First-principles data

DFT-PBEsol predicts that chalcopyrite CuGaTe2 has a softest optical mode frequency at q = 0 (negative if unstable) of 55.72 cm^-1, a mean phonon thermal conductivity κ_ph at a temperature of 300 K of 13.11 W m⁻¹ K⁻¹, a κ_L (⊥ c, 300 K) of 12.96 W m⁻¹ K⁻¹, a κ_L along the c axis at 300 K of 13.40 W m⁻¹ K⁻¹ and a Tr(κ_L)/3 at 300 K with zero isotopic mass variance of 13.41 W m⁻¹ K⁻¹. In experiments on it, the thermal conductivity is 6.4 W/(m K) (chalcopyrite).
rSCAN gives tetragonal KLiTe (space group P4/nmm) a mean atomic volume of 30.1 A^3/atom. When it is measured, the volume is 30.12 Å³/atom (diffraction).
DFT-r2SCAN gives Pt2Al3 (space group I4/mmm) a density of 10.62 g/cc, a ⟨d_NN⟩ of 2.616 Å, a cell length a of 3.303 Å, a c lattice constant of 13.51 Å and a ⟨d_NN⟩ (Pt site, 8-fold coordination) of 2.670 Å. Measurements on Pt2Al3 (phase not stated) find a density of 9.862 g/cm³ (phase stable below 1794 K, X-ray).
rev-vdW-DF2 predicts that monoclinic SiAs (at p = 6 GPa) has a calculated band gap E_g of 0.46 eV. When SiAs (C2/m) at ambient pressure is measured, the band gap is 1.45 eV (powder, diffuse reflectance).
HSEsol predicts that trigonal Ti2NbAl9 (space group P-3m1) has a calculated band gap E_g of 0.00 eV.
DFT-r2SCAN gives rhombohedral RbNCO (space group R3m) a mean atomic volume of 22.9 A^3/atom.
PET-OMat-S (machine-learned potential) predicts that tetragonal ZrIr2Pd (space group P4/mmm) (fixed ZrIr2Ni cell) has a softest optical mode frequency at q = 0 (negative if unstable) of 137.2 cm^-1.
DFT-PBEsol gives LaPdAg2 (space group R3m) a ΔE_f of -0.34 eV/atom.